Simulation summary

1. Ga4TeSeS2 (Fmm2): r²SCAN cell volume per atom 24.6 Å^3/atom
2. Ni3Cu3Sn2 (Amm2), +3.6% biaxial strain in the (001) plane, other dimensions held: PBEsol mean nearest-neighbour distance 2.575 angstrom, shortest Cu–neighbor distance in the first coordination shell 2.507 angstrom, longest Cu bond length in the first coordination shell 3.039 angstrom
3. WVS2Se2 (P-6m2): PBE+D3(BJ) net spin moment 0.14 μB/atom
4. γ-MgH2 (Pbcn), +2% (001) biaxial strain: PBE longest Mg bond length in the first coordination shell 2.034 angstrom, strain component in the direction normal to (001) -1.066 %
5. Sc3Ga2AlN6 (Cm): PBE me* 0.31 m_e
6. PtAgCuAl (Pmmm), -1% (001) biaxial strain: PBEsol longest Ag bond length in the first coordination shell 2.820 angstrom
7. ordered Ge0.25Si0.75O2 (Cmmm), (001)-plane biaxial strain: +2.4%, cell clamped out of plane: SevenNet-0 (machine-learned potential) energy relative to the unstrained structure 15.40 meV atom⁻¹, average in-plane stress (tensile positive) 11.24 GPa
8. InS (I4/mcm): LDA calculated minimum vertical band gap 0.183 eV; vs experiment: InS (orthorhombic, Pnnm): smallest direct gap 2.58 eV (single crystal, 10 K, optical absorption)
9. ordered Hg0.5Zn0.5S (R3m), +1% (0001) biaxial strain: PET-OMat-S (machine-learned potential) cell volume per atom 23.7 Å^3/atom
10. HfZrVTe6 (P3m1), ε = +4.5% along [1-100], all other strain components zero: PBE+D3(BJ) mean nearest-neighbour distance 2.823 angstrom, shortest Hf–neighbor distance in the first coordination shell 2.863 angstrom, longest Hf bond length in the first coordination shell 2.894 angstrom
11. NiAs2O6 (P-31m): PBE formation energy from the elements -1.06 eV atom⁻¹
12. Al3As2Sb (P3m1): PBEsol (remark: without LO-TO splitting) top zone-centre optical mode 368 cm-1
13. TaNbO5 (P2/m): MACE-MPA-0 (machine-learned potential) cell volume per atom 17.5 Å^3/atom
14. Zn2Sn2P3As (C2), -1% (010) biaxial strain: PET-MAD-S 1.6 (machine-learned potential) cell volume per atom 23.1 Å^3/atom
15. AuAg3In2 (P-6m2), under an applied pressure of 8 GPa: PBE density of states N(E) averaged over approximately EF ± 0.2 eV 0.208 states/eV per atom
16. cubic SrTiO3 (Pm-3m): r²SCAN (remark: doubtful) lowest zone-centre optic mode frequency (negative when imaginary) 64.03 cm-1
17. full-Heusler CrCo2Al, +2.4% (001) biaxial strain: PBEsol net spin moment 0.75 μB/atom; vs experiment: unstrained CrCo2Al (Fm-3m): saturation moment per atom 0.388 μB (ground state)
18. ZnSnO2 (Imma): PBE+D3(BJ) direction-averaged hole mass mh (harmonic mean) 0.871 m_e
19. WS2 (P63/mmc), uniaxially strained by +2% along [11-20]: PBE0 calculated electronic band gap 2.13 eV; vs experiment: unstrained WS2 (P63/mmc): band gap 1.35 eV (indirect, bulk)
20. HfZrO4 (Pmmn), +0.8% biaxial strain in the (001) plane: PBE calculated minimum vertical band gap 4.242 eV
21. hcp Cu: PBEsol (remark: without LO-TO splitting) top zone-centre optical mode 255 cm-1
22. 3R-MoSe2, +1.5% (0001) biaxial strain: r2SCAN+rVV10 direction-averaged hole mass mh (harmonic mean) 0.821 m_e, energy relative to the unstrained structure 6.026 meV atom⁻¹, average in-plane stress (tensile positive) 3.176 GPa; vs experiment: MoSe2 (phase not stated): hole mass 0.67 m_e (monolayer, spin-resolved, lighter of two spin-split valence bands)
23. vacancy-ordered double perovskite Rb2SeBr6 (Fm-3m): SevenNet-0 (machine-learned potential) cell volume per atom 35.7 Å^3/atom
24. MnP-type FeAs (Pnma): r²SCAN largest atomic spin magnetic moment 1.643 Bohr magnetons; vs experiment: ordered moment 0.5 μB (orthorhombic MnP-type, powder, for Fe, 12 K, neutron diffraction)
25. wurtzite SiC, -0.75% (0001) biaxial strain: CHGNet 0.3.0 (machine-learned potential) energy relative to the unstrained structure 1.068 meV atom⁻¹, average in-plane stress (tensile positive) -2.324 GPa
26. cubic LaAlO3 (Pm-3m), uniaxially strained by -3% along [111]: GW (G₀W₀@PBE) calculated electronic band gap 4.57 eV; vs experiment: unstrained LaAlO3 (perovskite, R-3c): band gap 5.6 eV
27. RuNiCu3 (I4mm), -1.6% (110) biaxial strain: PBEsol calculated electronic band gap 0.00 eV
28. BeCdHgSe3 (P3m1): PBEsol bulk modulus K 55 GPa
29. stishovite (SiO2) (P42/mnm): LDA structural energy difference relative to the C2/c form -126.7 meV atom⁻¹
30. Cs2AgInCl6 double perovskite, uniaxially strained by +2% along [111]: MACE-MPA-0+D3(BJ) (machine-learned potential) cell volume per atom 29.5 Å^3/atom; vs experiment: unstrained Cs2AgInCl6 (Fm-3m): volume 28.68 Å³/atom (213 K, diffraction)
31. BaC2 (P6/mmm): PBEsol density of states N(E) averaged over approximately EF ± 0.2 eV 0.242 states/eV per atom, average vF 8.285 10⁵ m/s
32. α-NaVO3 (C2/c), +2% biaxial strain in the (001) plane: r2SCANh calculated electronic band gap 4.37 eV; vs experiment: unstrained NaVO3 (C2/c): band gap 3.1 eV (powder, 295 K, diffuse reflectance)